Simulation summary

- Cs₄RbKSb₂ in P6̄m2, hexagonal: r2SCAN+rVV10 computed band gap 0.45 eV
- AgPuSe₂ in P4̄2₁m, tetragonal: HSE computed band gap 1.63 eV
- ScPtSi₂ in Pnma, orthorhombic: r²SCAN computed band gap 0.00 eV
- CoNiGa2 in Fm-3m: r²SCAN computed band gap 0.00 eV
- Zr₂Ag₂GeSiAs₂ in P4̄m2, tetragonal: HSE computed band gap 0.00 eV
- CdZnGe₂P₄ in I4̄, tetragonal: GW (G0W0 from r2SCAN) computed band gap 1.88 eV
- Y₂Rh₃Al in R3̄m, rhombohedral: r²SCAN computed band gap 0.00 eV
- Al(NH₃)₂Br₃ in C2/m, monoclinic: HSE computed band gap 4.70 eV
- TmYb₂(BO₃)₂ in C2/m, monoclinic: HSE (remark: 4f levels left out) computed band gap 0.75 eV
- skippenite (Bi₂TeSe₂) in R3̄m, rhombohedral: GW (G0W0 from r2SCAN) computed band gap 1.16 eV; vs expt.: Bi2TeSe2 (alloy, R-3m): band gap = 0.25 eV (ARPES at 10-80 K)
- C6H8N10S2Zn in P-1: HSE computed band gap 4.46 eV
- C₁₀H₁₄FN₅O₅ in P2₁, monoclinic: HSE computed band gap 4.85 eV